With EAM (force field), we obtain for Pd₂Pt₇AuAg in Cm (+0.5% biaxial strain in the (010) plane) a cell volume per atom of 15.1 Å³/atom.
Calculations on Sn₃Zr₂SSe₉ in P3m1 with rev-vdW-DF2 yield a cell volume per atom of 25.5 Å³/atom.
With PET-OMAD-S (machine-learned potential), we obtain for LaAuCdAs₂ in P3m1 a cell volume per atom of 23.8 Å³/atom.
Calculations on Cs₂O in R3̄m with r²SCAN+D3(BJ) yield a cell volume per atom of 33.2 Å³/atom.
Calculations on Rh₇Ag in Fm3̄m with r²SCAN+rVV10 yield a cell volume per atom of 13.9 Å³/atom.
Calculations on F in P2₁/c with r²SCAN+D3(BJ) (remark: doubtful: it relaxed to a cell whose proportions differ from the given one's by over 8%) yield a cell volume per atom of 13.2 Å³/atom.
With vdW-DF-C09, we obtain for BaRhPb₃ in I4mm a cell volume per atom of 28.9 Å³/atom.
Calculations on TaPd₇ in Fm3̄m with mBEEF yield a cell volume per atom of 14.8 Å³/atom.
With optB88-vdW, we obtain for GeSb in R3m a cell volume per atom of 30.2 Å³/atom.
With PET-OMat-S (machine-learned potential), we obtain for TiTaCo₅Pt in Pmm2 a cell volume per atom of 12.4 Å³/atom.
Experiment gives Mg2LaNi (Cmcm) a volume of 22.75 Å³/atom (diffraction). With BEEF-vdW, we obtain for Mg₂LaNi in Cmcm a cell volume per atom of 22.8 Å³/atom.
With r²SCAN+D3(BJ), we obtain for PI₅ in P4/nmm (at 2 GPa) a cell volume per atom of 35.6 Å³/atom.